HSE06 predicts that orthorhombic ZrBaTe3 (Pnma, No. 62) has a theoretical minimum direct band gap of 0.29 eV and a theoretical fundamental gap including spin–orbit effects of 0.16 eV.

HSE06 predicts that Ca2TiO4 (Pbam) has a theoretical minimum direct band gap of 4.33 eV.

HSE06+D3 gives orthorhombic Ga2ZnGeN4 (Pmn21, No. 31) a theoretical minimum direct band gap of 3.41 eV, a theoretical fundamental gap including spin–orbit effects of 3.41 eV, a ρ_calc of 6.23 g/cc and an E_compound − E_competing phases of -1 meV/atom. Experimentally, Ga2ZnGeN4 (alloy, P63mc) has a band gap of 3.02 eV.

r2SCANh gives alpha-GeTe (R3m) a theoretical minimum direct band gap of 1.20 eV, a ρ_calc of 5.92 g/cc and an E_compound − E_competing phases of 45 meV/atom. In experiments on it, the density is 6.14 g/cm³.

HSE06 gives orthorhombic Cd2GeO4 (Pnma, No. 62) a theoretical minimum direct band gap of 3.06 eV and a theoretical fundamental gap including spin–orbit effects of 3.06 eV. In the lab, it shows a band gap of 3.15 eV (indirect).

r2SCANh predicts that cubic Ga3In2La3O12 (Ia-3d, No. 230) has a theoretical minimum direct band gap of 4.38 eV, a ρ_calc of 6.43 g/cc and an E_compound − E_competing phases of -23 meV/atom.

HSE06 gives trigonal Cd2CaP2 (P-3m1, No. 164) a theoretical minimum direct band gap of 1.60 eV, a theoretical fundamental gap including spin–orbit effects of 1.58 eV, a ρ_calc of 4.83 g/cc and an E_compound − E_competing phases of -99 meV/atom. As measured, Cd2CaP2 (P-3m1) has a band gap of 1.58 eV (powder, photoluminescence) and a density of 4.87 g/cm³ (CaAl2Si2 type, X-ray density, X-ray diffraction).

HSE06 gives tetragonal CdCaSe2 (P-4m2, No. 115) a theoretical minimum direct band gap of 2.65 eV.